First-principles data

Calculations on ordered Ge0.2Si0.8 in R3m, rhombohedral (+3.38% shear strain between [11-20] and [1-100]) with PET-OMat-S (machine-learned potential) yield an energy relative to the unstrained cell of 4.717 meV/atom and a shear stress of 2.089 GPa.
Calculations on cubic perovskite BaTiO3 (+0.5% uniaxial strain along [110]) with DFT (PBEsol) (remark: doubtful) yield a hole mass (harmonic mean over directions) of 1.131 m_e.
Calculations on Mn5FeGe2 in Amm2, orthorhombic (+1.5% shear strain between [100] and [010]) with DFT (PBEsol) yield a net moment of 1.15 μB/atom.
Calculations on NbW3S8 in P-6m2, hexagonal (-1% biaxial strain in the (0001) plane) with PBE+D3(BJ) yield a volume of 17.4 Å³/atom.
With PET-MAD-S 1.6 (machine-learned potential), we obtain for PbNiCo2O4 in P2/m, monoclinic a volume of 10.8 Å³/atom.
Calculations on Ni in I4/mmm (at 2 GPa) with WC yield a density of states within about 0.2 eV of the Fermi level of 1.323 states/eV per atom, a mean Fermi velocity of 3.385 10⁵ m/s, a spin polarisation near the Fermi level of -60.22 % and a largest spin moment on one atom of 0.604 μB. In the lab, Ni (Fm-3m) at ambient pressure shows an ordered moment of 0.62 μB (for Ni, neutron scattering).
Calculations on ordered In0.25Al0.75Sb in Amm2, orthorhombic (on the lattice of GaAl3Sb4) with mBJ yield a computed smallest direct gap of 1.432 eV.
Calculations on ZnCuO2 in P4/mmm, tetragonal with r2SCAN meta-GGA yield a density of states at the Fermi level of 0.363 states/eV per atom and a mean Fermi velocity of 4.677 10⁵ m/s.
Calculations on Co3Au3InSn in Pmm2 with DFT-LDA yield a net moment of 0.55 μB/atom.
Calculations on CaZrMn2Co2 in Imm2 with DFT-LDA yield a density of states within about 0.2 eV of the Fermi level of 1.161 states/eV per atom, a spin polarisation near the Fermi level of -3.80 % and a largest spin moment on one atom of 1.536 μB.
With PBE+D4, we obtain for ordered CdS0.5Se0.5 in P3m1, trigonal (remark: without LO-TO splitting) a top optical phonon of 261 cm-1.
With SCAN, we obtain for a 2D sheet of ordered GaTe0.5Se0.25S0.25 (-2.4% biaxial strain in its plane) a computed smallest direct gap of 1.720 eV.
Calculations on ordered Ge0.375Si0.625 in Cm, monoclinic (+1.5% biaxial strain in the (100) plane) with Tersoff (force field) yield a volume of 22.6 Å³/atom.
Calculations on BaSrZr2O6 in Pmm2 with r2SCAN meta-GGA yield a computed band gap of 3.79 eV.
Calculations on Ti5MoAl10 in P4mm, tetragonal with r2SCAN meta-GGA yield a density of states within about 0.4 eV of the Fermi level of 0.452 states/eV per atom.
With PET-OMat-S (machine-learned potential), we obtain for Ti3MoAl8 in Imm2, orthorhombic (-3% uniaxial strain along [100]) an energy relative to the unstrained cell of 4.014 meV/atom and a uniaxial stress, positive in tension of -2.851 GPa.
Calculations on YSc2GaN4 in P4/mmm, tetragonal (+0.75% biaxial strain in the (001) plane) with DFT (PBE) yield a mean electron mass of 0.23 m_e.
Calculations on Pb3SSeTe in Cm, monoclinic with PET-OMAD-S (machine-learned potential) yield an energy of formation of -0.45 eV/atom.
Calculations on full-Heusler TiFe2Sn (-2.4% biaxial strain in the (001) plane) with AM05 yield a density of states within about 0.2 eV of the Fermi level of 0.290 states/eV per atom and a mean Fermi velocity of 1.674 10⁵ m/s.
Calculations on AgCo5Sn2 in Pm, monoclinic with MACE-MPA-0 (machine-learned potential) (remark: without LO-TO splitting) yield a top optical phonon of 214 cm-1.
With r²SCAN+rVV10, we obtain for WO3 in P4/nmm, tetragonal (remark: doubtful) a mean electron mass of 0.25 m_e. Experimentally, WO3 (P21/c) has an electron mass of 0.9 m_e (298 K, approximate value).
Calculations on MgCr2O4 in I41/amd, tetragonal with PET-OMat-S+D3(BJ) (machine-learned potential) (remark: doubtful) yield a shear modulus (Hill average) of 82.05 GPa, a Young's modulus (Hill average) of 212.3 GPa, a Poisson's ratio (Hill average) of 0.294, a longitudinal speed of sound in a polycrystal of 8.123 km/s, a transverse speed of sound in a polycrystal of 4.390 km/s and an elastic Debye temperature of 661.7 K.
With r²SCAN+D4, we obtain for In2GaAs3 in P3m1, trigonal (+4.5% biaxial strain in the (0001) plane) a volume of 28.0 Å³/atom.
Calculations on TaVMoSi6 in P2, monoclinic (+2.4% biaxial strain in the (001) plane) with AM05 yield a density of states within about 0.2 eV of the Fermi level of 0.458 states/eV per atom.